Simulation summary

When hexagonal AlMo₂N [P6₃/mmc] ((11-20) plane strained biaxially by +2%, remaining dimensions unchanged) is calculated with WC, the theoretical bandgap is 0.0 eV.

When stibnite (antimony trisulfide) (-1.5% strain applied along the [001] axis) is calculated with sX-LDA, the theoretical bandgap is 1.5 eV. Experimentally, unstrained Sb2S3 (orthorhombic layered stibnite, Pnma) has a band gap of 1.73 eV (single crystal, UV-visible absorption).

We ran DFT-HSE06 on trigonal HgPbSe [P3m1] and found that its theoretical bandgap is 0.0 eV.

We ran HSEsol on rhombohedral As₃B₇Sb₄ [R3] (-1.2% equibiaxial strain in (0001)) and found that its theoretical bandgap is 1.4 eV.

When Ge2S2SeTe [Pm] is calculated with r2SCAN+D3(BJ), the theoretical bandgap is 0.0 eV.

We ran DFT (LDA) on hexagonal CsI₃Ti [P6₃/mmc] (+2% equibiaxial strain in (10-10)) and found that its theoretical bandgap is 0.0 eV.

We ran DFT (LDA) on monoclinic B₂Br₅Cl [Pm] (at 1 GPa) and found that its theoretical bandgap is 3.4 eV.

We ran DFT-r2SCAN on monoclinic AlMo₄Ti [C2/m] (+1.5% strain applied along the [001] axis) and found that its theoretical bandgap is 0.0 eV.

We ran DFT-HSE06 on orthorhombic BaHfSe₃ [Amm2] and found that its theoretical bandgap is 0.8 eV.

When Fe6Pt3PdNi2 [P4/mmm] is calculated with HSE12s, the theoretical bandgap is 0.0 eV.

When monoclinic Se₄SnW [C2/m] is calculated with DFT-r2SCAN, the theoretical bandgap is 0.0 eV.

When tetragonal MgSe₄Tl₂ [P-42m] is calculated with DFT-HSE06, the theoretical bandgap is 1.1 eV.

We ran r2SCAN+rVV10 on Ni2Ag2In5Bi [P3m1] and found that its theoretical bandgap is 0.0 eV.

We ran DFT (LDA) on orthorhombic Al₂B₂Fe₂Pd [Cmmm] and found that its theoretical bandgap is 0.0 eV.

When orthorhombic SrGa₂O₄ (strontium gallate) [Pnma] (lattice fixed to that of CaGa₂O₄) is calculated with evGW0@r2SCAN, the theoretical bandgap is 5.8 eV. In the lab, unstrained SrGa2O4 (phase not stated) shows an optical gap of 4.7 eV (optical absorption).

When antiperovskite Sr3SnO [Pm-3m] is calculated with GAM, the theoretical bandgap is 0.0 eV.

We ran HSE06+D3(BJ) on rhombohedral YOI (yttrium oxyiodide) [R-3m] (-2.4% equibiaxial strain in (0001)) and found that its theoretical bandgap is 3.0 eV.

We ran DFT-HSE06 on trigonal HgSeTeZn [P3m1] and found that its theoretical bandgap is 0.2 eV.

We ran DFT-r2SCAN on rhombohedral O₆Pb₂PtZn [R3] (lattice fixed to that of PtNiPb₂O₆) (remark: doubtful: the gap is so narrow that the bands may be crossed or inverted) and found that its theoretical bandgap is 0.0 eV.

We ran DFT-HSE06 on LiTiPtGa [P-43m] and found that its theoretical bandgap is 0.0 eV.

When monoclinic C₅H₅Cl₃Zr [P2₁/m] (at 1.5 GPa) is calculated with r2SCANh, the theoretical bandgap is 4.4 eV.

We ran AM05 on rhombohedral Cs₂HgRb₂Sb₂ [R-3m] (lattice fixed to that of Cs₂K₂HgSb₂) and found that its theoretical bandgap is 0.9 eV.

When tetragonal Br₂Cl₄Rb₂Te [I4/mmm] is calculated with DFT (LDA), the theoretical bandgap is 2.2 eV.

When orthorhombic LaTaO₄ (lanthanum tantalate) [Cmc2₁] is calculated with DFT-HSE06, the theoretical bandgap is 4.9 eV.

When rhombohedral In₂Mo₂O₈Pb [R-3m] is calculated with revTPSS, the theoretical bandgap is 2.2 eV.

When tetragonal Cl₆IP [P-42₁m] (at 8 GPa) is calculated with rev-vdW-DF2, the theoretical bandgap is 2.2 eV.

We ran DFT-HSE06 on rhombohedral Br₆K₂ScTl [R3] and found that its theoretical bandgap is 4.2 eV.

We ran HSE12s on tetragonal P₂PbSi [I-42d] and found that its theoretical bandgap is 0.2 eV.

We ran vdW-DF3-opt2 on monoclinic Ba₂HfSe₄ [P2₁/m] and found that its theoretical bandgap is 2.1 eV.

We ran HISS on monoclinic HgMoO₄ (mercury(II) molybdate) [C2/c] (lattice fixed to that of MnMoO₄) and found that its theoretical bandgap is 3.4 eV.

We ran DFT-HSE06 on orthorhombic CaHfSe₃ [Amm2] and found that its theoretical bandgap is 0.7 eV.

When tetragonal AgFPbSe [P4/nmm] ((001) plane strained biaxially by +2%, remaining dimensions unchanged) is calculated with DFT-HSE06, the theoretical bandgap is 1.9 eV.